Simulation summary

[vdW-DF-cx] MgAl [C2/m], using the MgGa cell parameters: density of states within about 0.2 eV of the Fermi level = 0.444 states/eV per atom
[DFT-PBEsol] MgZr3C2 [P6_3/mmc]: volume = 16.8 Å³/atom
[DFT-r2SCAN] AlNb2Mo [Fm-3m]: energy of formation = -0.13 eV/atom
[DFT-PBEsol] CdSnSb2 [Pmm2]: volume = 34.3 Å³/atom
[DFT-PBEsol] ScCu2TaO6 [R3] (remark: doubtful): energy of formation = -2.06 eV/atom
[HSE06+D3(BJ)] C14H8S2 [P2_1/c]: calculated smallest direct gap = 3.434 eV, shear modulus (Hill average) = 4.61 GPa, Young's modulus (Hill average) = 12.13 GPa, Poisson's ratio (Hill average) = 0.314; vs observed: optical gap 3.25 eV (powder, absorption edge in diffuse reflectance)
[SevenNet-0 (machine-learned potential)] MgTiO3 [P4mm]: lowest optical phonon at the zone centre (negative if imaginary) = 50.96 cm⁻¹
[OFR2] Cr3Pd7 [C2/m], spins ferromagnetic: net moment = 1.01 μB/atom
[DFT-HSE06] MgIn2SeSTe2 [Pc]: energy of formation = -0.74 eV/atom
[DFT-PBEsol] Zn3HgCd6S2Te8 [P1]: mean electron mass = 0.06 m_e
[DFT-PBEsol] CsGeO6I [P312]: static permittivity = 7.6
[DFT-PBEsol] HfZr2Pt2NiAl3 [Amm2]: calculated band gap = 0.00 eV